Relaxed structures from a DFT study of Mn on B's site in BN (P63/mmc)

They can include metastable forms and reference structures, such as a clean host or a free molecule. Learned potentials proposed many of the starting structures, and made any amorphous part.

A periodic cell (B47MnN48, charge +4), relaxed in DD-RSH-CAM:
96
Lattice="3.7508 -6.4965 6.5286 -7.5016 0 6.5286 -5.001 -8.662 0" pbc="T T T"
B -1.233 -5.048 1.615
N -3.75 -3.597 1.602
N -1.247 -3.612 1.603
B -2.495 -2.891 1.594
B 0.004 -2.904 1.608
N -2.51 -1.452 1.594
N 0.001 -1.453 1.636
B -3.737 -9.444 1.665
B -2.442 -7.204 1.673
N -2.495 -5.773 1.652
B -3.712 -5.013 1.661
B -1.261 -0.777 1.651
N -6.326 -7.981 1.801
N -3.676 -7.986 1.827
N -5.006 -5.69 1.805
Mn -5.004 -7.216 2.541
N -5 -7.219 4.509
B -6.292 -7.965 4.791
B -3.709 -7.965 4.795
B -5.001 -5.725 4.787
B -3.751 -12.27 4.915
N -2.497 -11.551 4.923
N -4.999 -11.549 4.905
B -7.509 -10.11 4.898
B -5 -10.114 4.881
B -2.493 -10.111 4.909
N -8.754 -9.384 4.899
N -6.25 -9.384 4.863
N -3.748 -9.385 4.869
N -1.247 -9.385 4.911
B -8.761 -7.946 4.896
B -1.242 -7.944 4.908
N -7.503 -7.218 4.859
N -2.498 -7.218 4.869
N 0.002 -7.219 4.919
B -7.507 -5.77 4.873
B -2.494 -5.769 4.878
B -0.001 -5.775 4.915
N -3.751 -5.05 4.859
N -1.248 -5.051 4.903
N 1.251 -5.053 4.925
N -6.253 -5.05 4.856
B -6.251 -3.599 4.898
B -3.752 -3.599 4.896
B -1.251 -3.607 4.904
N -5.002 -2.885 4.899
N -2.501 -2.885 4.904
B -5.003 -1.444 4.905
N -6.261 -12.267 8.125
B -7.508 -11.548 8.13
B -5.022 -11.537 8.123
N -9.991 -10.12 8.143
N -7.501 -10.106 8.132
N -5.01 -10.1 8.118
N -2.514 -10.089 8.119
B -8.74 -9.389 8.141
B -6.255 -9.379 8.126
B -3.768 -9.371 8.114
B -1.255 -9.372 8.124
N -8.734 -7.943 8.145
N -6.249 -7.937 8.123
N -3.759 -7.934 8.112
N -1.258 -7.936 8.117
B -7.488 -7.212 8.134
B -5.004 -7.213 8.133
B -2.508 -7.215 8.119
B -0.012 -7.219 8.123
N -7.498 -5.774 8.136
N -5.003 -5.774 8.13
N -2.509 -5.774 8.121
N -0.02 -5.774 8.125
B -6.249 -5.055 8.136
B -3.755 -5.053 8.132
B -1.267 -5.046 8.119
N -6.25 -3.615 8.137
N -3.752 -3.613 8.135
B -4.998 -2.902 8.136
B -3.81 -13.695 8.174
N -3.765 -12.264 8.15
B -2.549 -11.509 8.173
B -7.504 -14.437 11.437
N -8.752 -13.716 11.442
N -6.253 -13.716 11.437
B -8.751 -12.275 11.439
B -6.252 -12.273 11.431
N -7.5 -11.551 11.44
N -5.001 -11.55 11.426
B -7.501 -10.108 11.439
B -5 -10.106 11.435
N -6.251 -9.384 11.441
N -3.752 -9.382 11.441
B -6.251 -7.94 11.448
B -3.752 -7.94 11.447
N -2.503 -7.217 11.446
B -5.001 -5.773 11.446
N -5.001 -7.217 11.455

A periodic cell (B47MnN48, charge +4), relaxed in DD-RSH-CAM with forces of up to 0.11 eV/Å left:
96
Lattice="3.7508 -6.4965 6.5286 -7.5016 0 6.5286 -5.001 -8.662 0" pbc="T T T"
B -3.732 -9.451 1.543
N -2.496 -5.771 1.523
B -3.711 -5.009 1.542
B -1.234 -5.046 1.542
N -3.746 -3.592 1.544
N -1.248 -3.61 1.538
B -2.495 -2.89 1.543
B 0.003 -2.902 1.535
N -2.513 -1.457 1.533
N 0 -1.451 1.507
B -1.267 -0.778 1.53
B -2.433 -7.203 1.553
N -6.397 -8.016 1.735
N -5.009 -5.617 1.741
N -3.61 -8.023 1.758
Mn -5.015 -7.219 2.814
B -3.754 -12.267 4.881
N -5 -11.549 4.903
N -2.499 -11.548 4.885
B -7.505 -10.113 4.938
B -2.498 -10.107 4.912
N -8.753 -9.386 4.921
N -1.249 -9.383 4.888
B -8.757 -7.948 4.931
B -1.248 -7.941 4.908
N -5.001 -7.218 4.939
N 0.001 -7.217 4.871
B -0.004 -5.77 4.877
N -1.249 -5.051 4.902
N 1.251 -5.051 4.868
B -6.246 -3.604 4.93
B -3.747 -3.603 4.938
B -1.252 -3.607 4.905
N -5.001 -2.888 4.919
N -2.5 -2.887 4.917
B -4.999 -1.446 4.902
B -5.002 -10.114 4.957
N -6.251 -9.387 4.978
N -3.749 -9.386 4.966
B -6.281 -7.961 5.03
B -3.72 -7.958 5.02
N -7.505 -7.219 4.978
N -2.496 -7.216 4.966
B -7.503 -5.774 4.963
B -2.494 -5.768 4.958
B -4.999 -5.739 5.028
N -6.253 -5.05 4.978
N -3.749 -5.051 4.978
B -3.822 -13.697 8.068
N -6.259 -12.271 8.129
N -3.767 -12.264 8.052
B -7.506 -11.548 8.142
B -5.02 -11.537 8.093
B -2.554 -11.498 8.074
N -9.984 -10.13 8.09
N -7.499 -10.108 8.139
N -5.006 -10.101 8.131
N -2.518 -10.078 8.096
B -8.738 -9.39 8.11
B -6.253 -9.381 8.144
B -3.768 -9.364 8.129
B -1.253 -9.37 8.099
N -8.721 -7.942 8.093
N -6.243 -7.939 8.148
N -3.757 -7.929 8.147
N -1.257 -7.937 8.118
B -7.481 -7.211 8.125
B -2.505 -7.217 8.144
B -0.013 -7.223 8.09
N -7.498 -5.773 8.113
N -0.034 -5.776 8.083
B -6.253 -5.052 8.133
B -1.275 -5.051 8.123
N -6.25 -3.613 8.108
N -3.748 -3.616 8.149
B -4.997 -2.909 8.12
B -5.002 -7.213 8.164
N -5.003 -5.773 8.157
N -2.513 -5.776 8.153
B -3.755 -5.055 8.157
B -7.498 -14.44 11.405
N -8.752 -13.715 11.403
N -6.252 -13.716 11.427
B -8.755 -12.269 11.395
B -6.25 -12.275 11.413
N -7.502 -11.549 11.397
N -5.001 -11.549 11.432
B -7.503 -10.104 11.393
B -4.999 -10.106 11.409
N -6.252 -9.382 11.386
N -3.752 -9.383 11.418
B -6.253 -7.939 11.386
B -3.747 -7.94 11.402
N -5.001 -7.217 11.391
N -2.501 -7.218 11.417
B -5.004 -5.772 11.388

A periodic cell (B47MnN48, charge -4), relaxed in DD-RSH-CAM:
96
Lattice="3.7508 -6.4965 6.5286 -7.5016 0 6.5286 -5.001 -8.662 0" pbc="T T T"
N -3.678 -7.996 1.238
B -3.8 -5.044 1.422
B -3.733 -9.345 1.536
N -2.507 -5.778 1.46
N -3.752 -3.583 1.53
B -1.277 -5.06 1.566
N -1.258 -3.609 1.604
B -2.513 -2.878 1.577
B -0.011 -2.864 1.635
N -2.522 -1.45 1.604
N -0.005 -1.44 1.652
B -1.275 -0.69 1.758
N -6.351 -7.993 2.02
Mn -4.74 -7.079 2.801
B -3.763 -7.923 4.468
B -4.989 -5.804 4.462
N -3.75 -9.411 4.833
N -6.277 -5.04 4.806
B -3.746 -12.272 4.948
N -2.502 -11.558 4.918
B -7.494 -10.11 4.932
B -4.984 -10.103 4.909
B -2.524 -10.106 4.884
N -8.757 -9.388 4.913
N -6.257 -9.401 4.934
N -1.255 -9.381 4.878
B -8.753 -7.935 4.905
B -6.247 -7.938 4.889
B -1.271 -7.919 4.934
N -7.523 -7.214 4.905
N -5.039 -7.242 4.884
N -2.481 -7.204 4.924
B -7.498 -5.762 4.868
N -3.731 -5.046 4.919
B -6.261 -3.632 4.867
B -3.743 -3.639 4.929
N -5.004 -2.893 4.876
B -5.002 -1.458 4.897
N -4.995 -11.558 4.957
N 0.007 -7.213 4.962
B -2.502 -5.776 4.972
B 0.005 -5.77 4.979
N 1.258 -5.055 4.955
N -1.234 -5.047 5.001
B -1.243 -3.61 4.975
N -2.495 -2.889 4.963
N -1.265 -12.185 7.81
B -10.018 -7.264 7.971
B -2.463 -11.549 8.06
N -2.518 -10.078 8.118
B -8.75 -9.389 8.15
B -3.752 -9.375 8.139
B -1.259 -9.381 8.102
N -8.721 -7.95 8.114
N -1.266 -7.936 8.133
B -7.498 -7.223 8.14
B -5.004 -7.214 8.142
B -2.508 -7.216 8.132
B -0.013 -7.218 8.144
N -7.507 -5.776 8.142
B -6.264 -5.048 8.145
N -6.254 -12.276 8.183
N -3.752 -12.273 8.191
B -7.497 -11.556 8.18
B -4.981 -11.564 8.178
N -9.985 -10.13 8.158
N -7.493 -10.114 8.177
N -5.001 -10.108 8.164
B -6.244 -9.39 8.163
N -6.244 -7.945 8.165
N -3.76 -7.929 8.158
N -5.012 -5.772 8.164
N -2.517 -5.774 8.155
N -0.032 -5.779 8.155
B -3.761 -5.056 8.153
B -1.26 -5.06 8.157
N -6.256 -3.609 8.161
N -3.748 -3.617 8.179
B -4.999 -2.891 8.175
B -3.742 -13.746 8.299
N -8.755 -13.719 11.443
N -6.259 -13.712 11.425
B -6.261 -12.27 11.431
N -7.508 -11.546 11.422
N -5.017 -11.541 11.419
B -7.52 -10.1 11.424
B -5.011 -10.103 11.428
N -6.26 -9.378 11.434
N -3.763 -9.38 11.435
N -2.503 -7.224 11.433
B -7.507 -14.438 11.499
B -8.758 -12.277 11.499
B -6.255 -7.934 11.469
B -3.751 -7.942 11.451
N -5.001 -7.218 11.463
B -4.995 -5.772 11.48

A periodic cell (B47MnN48, charge +4, net moment 2 μB), relaxed in DD-RSH-CAM with forces of up to 0.19 eV/Å left:
96
Lattice="3.7508 -6.4965 6.5286 -7.5016 0 6.5286 -5.001 -8.662 0" pbc="T T T"
B -3.728 -9.454 1.545
N -2.496 -5.772 1.512
B -3.711 -5.009 1.542
B -1.236 -5.046 1.535
N -3.746 -3.592 1.54
N -1.249 -3.609 1.534
B -2.496 -2.89 1.539
B 0.002 -2.901 1.528
N -2.514 -1.457 1.531
N 0.001 -1.449 1.5
B -1.268 -0.779 1.533
B -2.429 -7.202 1.552
N -6.397 -8.017 1.739
N -3.61 -8.022 1.762
N -5.009 -5.613 1.751
Mn -5.018 -7.216 2.826
B -3.755 -12.268 4.883
N -4.999 -11.547 4.906
N -2.499 -11.549 4.886
B -7.506 -10.112 4.941
B -2.5 -10.108 4.915
N -8.75 -9.384 4.918
N -1.25 -9.382 4.887
B -8.757 -7.949 4.931
B -1.25 -7.939 4.912
N -0.001 -7.218 4.873
B -0.004 -5.77 4.881
N -1.248 -5.053 4.909
N 1.252 -5.052 4.871
B -6.246 -3.602 4.928
B -3.746 -3.602 4.942
B -1.249 -3.608 4.91
N -4.999 -2.888 4.916
N -2.498 -2.888 4.921
B -4.993 -1.449 4.897
B -5.003 -10.111 4.965
N -6.253 -9.385 4.987
N -3.749 -9.385 4.975
B -6.281 -7.959 5.043
B -3.724 -7.955 5.034
N -7.507 -7.219 4.985
N -5.002 -7.217 4.955
N -2.498 -7.217 4.977
B -7.504 -5.773 4.966
B -2.496 -5.77 4.967
B -4.999 -5.739 5.042
N -6.254 -5.049 4.982
N -3.748 -5.05 4.988
N -3.766 -12.263 8.041
B -3.821 -13.696 8.065
N -6.258 -12.27 8.121
B -7.504 -11.551 8.138
B -5.019 -11.538 8.086
B -2.554 -11.497 8.073
N -9.983 -10.131 8.092
N -7.498 -10.109 8.14
N -5.007 -10.101 8.13
N -2.518 -10.077 8.093
B -8.74 -9.39 8.114
B -6.251 -9.382 8.145
B -3.768 -9.368 8.129
B -1.253 -9.372 8.099
N -8.721 -7.944 8.098
N -1.257 -7.938 8.119
B -7.482 -7.21 8.123
B -2.504 -7.22 8.144
B -0.013 -7.223 8.09
N -7.498 -5.773 8.108
N -2.515 -5.775 8.15
N -0.034 -5.776 8.079
B -6.251 -5.053 8.129
B -1.271 -5.047 8.116
N -6.249 -3.613 8.102
N -3.748 -3.616 8.144
B -4.996 -2.909 8.115
N -6.244 -7.939 8.15
N -3.757 -7.929 8.154
B -5.004 -7.211 8.162
N -5.004 -5.774 8.155
B -3.761 -5.053 8.153
B -7.5 -14.439 11.4
N -8.752 -13.714 11.401
N -6.256 -13.715 11.423
B -8.753 -12.269 11.393
B -6.252 -12.271 11.41
N -7.502 -11.549 11.393
N -5.001 -11.548 11.428
B -7.506 -10.109 11.389
B -4.994 -10.11 11.402
N -6.251 -9.383 11.379
N -3.75 -9.384 11.412
B -6.26 -7.942 11.381
B -3.736 -7.948 11.395
N -5.001 -7.219 11.383
N -2.498 -7.221 11.408
B -5.002 -5.762 11.385

A periodic cell (B47MnN48, charge -4, net moment 4 μB), relaxed in DD-RSH-CAM with forces of up to 0.13 eV/Å left:
96
Lattice="3.7508 -6.4965 6.5286 -7.5016 0 6.5286 -5.001 -8.662 0" pbc="T T T"
N -3.63 -8.031 1.148
B -3.796 -5.024 1.328
N -2.502 -5.777 1.361
B -1.275 -5.061 1.519
N -3.752 -3.58 1.517
N -1.258 -3.609 1.579
B -2.514 -2.882 1.565
B -0.008 -2.87 1.606
N -2.526 -1.458 1.599
N -0.002 -1.442 1.597
B -1.28 -0.7 1.696
N -6.367 -7.999 1.894
Mn -4.719 -7.058 2.643
B -3.804 -7.897 4.603
B -4.989 -5.844 4.599
B -3.745 -12.271 4.924
N -2.502 -11.554 4.881
B -2.526 -10.1 4.881
N -8.756 -9.388 4.945
N -3.756 -9.402 4.88
N -1.256 -9.378 4.867
B -8.752 -7.936 4.94
B -1.274 -7.919 4.942
B -7.496 -5.767 4.929
N 1.26 -5.054 4.93
N -6.271 -5.046 4.878
B -6.258 -3.635 4.895
N -5.001 -2.894 4.899
B -5.001 -1.458 4.904
N -4.994 -11.556 4.957
B -7.493 -10.11 4.982
B -4.988 -10.101 4.963
N -6.258 -9.4 5.036
N -7.523 -7.215 5.006
N -2.486 -7.203 4.974
N 0.005 -7.213 4.95
B -2.498 -5.775 5.016
B 0.007 -5.77 4.968
N -3.732 -5.051 4.986
N -1.231 -5.046 5.005
B -3.743 -3.642 4.965
B -1.242 -3.61 4.983
N -2.495 -2.892 4.982
B -6.239 -7.932 5.126
N -5.045 -7.241 5.19
N -1.274 -12.127 7.668
B -9.991 -7.268 7.874
B -2.476 -11.523 7.987
B -11.218 -9.376 7.992
N -3.754 -12.269 8.135
N -9.975 -10.141 8.129
N -2.522 -10.069 8.124
B -8.744 -9.393 8.136
B -1.261 -9.376 8.11
N -8.713 -7.953 8.085
B -7.492 -7.226 8.141
B -5.008 -7.212 8.131
B -0.016 -7.219 8.148
N -7.509 -5.779 8.129
N -0.045 -5.779 8.147
B -6.266 -5.052 8.142
B -3.758 -13.743 8.233
N -6.254 -12.276 8.183
B -7.499 -11.558 8.187
B -4.985 -11.558 8.167
N -7.493 -10.118 8.19
N -5.003 -10.105 8.179
B -6.248 -9.388 8.188
B -3.757 -9.367 8.162
N -6.247 -7.946 8.201
N -3.764 -7.928 8.187
N -1.269 -7.934 8.157
B -2.515 -7.218 8.16
N -5.016 -5.769 8.176
N -2.522 -5.777 8.173
B -3.765 -5.059 8.167
B -1.27 -5.06 8.161
N -6.256 -3.612 8.151
N -3.748 -3.621 8.185
B -4.996 -2.9 8.166
N -8.753 -13.718 11.411
N -6.257 -13.713 11.405
B -6.259 -12.27 11.411
N -7.505 -11.545 11.386
N -5.013 -11.543 11.418
B -7.519 -10.099 11.398
B -5.009 -10.105 11.417
N -6.258 -9.379 11.414
N -3.76 -9.382 11.428
B -6.256 -7.934 11.446
B -3.75 -7.943 11.43
N -5 -7.219 11.441
N -2.503 -7.226 11.412
B -7.506 -14.439 11.469
B -8.757 -12.275 11.464
B -4.993 -5.773 11.45

A periodic cell (B47MnN48, charge +2, net moment 2 μB), relaxed in HSE06 with forces of up to 0.38 eV/Å left:
96
Lattice="3.7508 -6.4965 6.5286 -7.5016 0 6.5286 -5.001 -8.662 0" pbc="T T T"
N -2.495 -5.772 1.644
B -1.234 -5.048 1.606
N -3.75 -3.597 1.586
N -1.249 -3.61 1.596
B -2.495 -2.891 1.579
B 0.005 -2.905 1.609
N -2.511 -1.451 1.587
N 0 -1.451 1.647
B -3.734 -9.441 1.666
B -2.444 -7.204 1.662
B -3.714 -5.016 1.651
B -1.263 -0.773 1.65
N -6.333 -7.984 1.783
N -3.668 -7.988 1.8
N -5.005 -5.681 1.788
Mn -5.009 -7.224 2.575
N -5.001 -7.219 4.562
B -6.296 -7.965 4.823
B -3.706 -7.966 4.821
B -5.002 -5.723 4.818
B -3.749 -12.274 4.907
N -2.499 -11.551 4.919
N -5.002 -11.548 4.902
B -7.513 -10.111 4.904
B -5.001 -10.115 4.89
B -2.488 -10.115 4.905
N -8.753 -9.383 4.902
N -6.253 -9.385 4.878
N -3.748 -9.386 4.879
N -1.247 -9.385 4.898
B -8.766 -7.944 4.905
B -1.235 -7.946 4.894
N -7.503 -7.218 4.879
N -2.498 -7.219 4.873
N 0.003 -7.218 4.894
B -7.511 -5.769 4.885
B -2.492 -5.77 4.883
B 0.003 -5.776 4.897
N -6.252 -5.05 4.872
N -3.751 -5.051 4.874
N -1.251 -5.052 4.894
N 1.25 -5.052 4.909
B -6.255 -3.594 4.895
B -3.752 -3.596 4.901
B -1.251 -3.609 4.901
N -5.002 -2.885 4.895
N -2.501 -2.886 4.904
B -5.007 -1.44 4.9
N -6.258 -12.269 8.143
B -7.507 -11.55 8.141
B -5.023 -11.537 8.146
N -9.991 -10.12 8.143
N -7.501 -10.107 8.137
N -5.006 -10.101 8.129
N -2.512 -10.089 8.123
B -8.74 -9.391 8.141
B -6.255 -9.38 8.13
B -3.766 -9.368 8.12
B -1.256 -9.371 8.118
N -8.735 -7.943 8.135
N -6.249 -7.939 8.113
N -3.758 -7.933 8.109
N -1.257 -7.936 8.115
B -7.486 -7.215 8.126
B -5.004 -7.212 8.128
B -2.51 -7.212 8.121
B -0.014 -7.22 8.12
N -7.5 -5.774 8.128
N -5.005 -5.773 8.125
N -2.51 -5.773 8.128
N -0.02 -5.774 8.132
B -6.249 -5.054 8.134
B -3.756 -5.053 8.136
B -1.272 -5.048 8.133
N -6.251 -3.612 8.138
N -3.751 -3.613 8.138
B -4.995 -2.904 8.138
B -3.809 -13.697 8.186
N -3.763 -12.265 8.18
B -2.545 -11.508 8.186
B -7.506 -14.437 11.436
N -8.752 -13.715 11.445
N -6.253 -13.715 11.446
B -8.749 -12.275 11.44
B -6.253 -12.272 11.433
N -7.499 -11.551 11.438
N -4.999 -11.55 11.426
B -7.496 -10.109 11.424
B -5.001 -10.103 11.421
N -6.249 -9.384 11.418
N -3.751 -9.381 11.425
B -6.247 -7.941 11.419
B -3.753 -7.937 11.425
N -5.001 -7.217 11.428
N -2.501 -7.217 11.434
B -5.001 -5.774 11.432
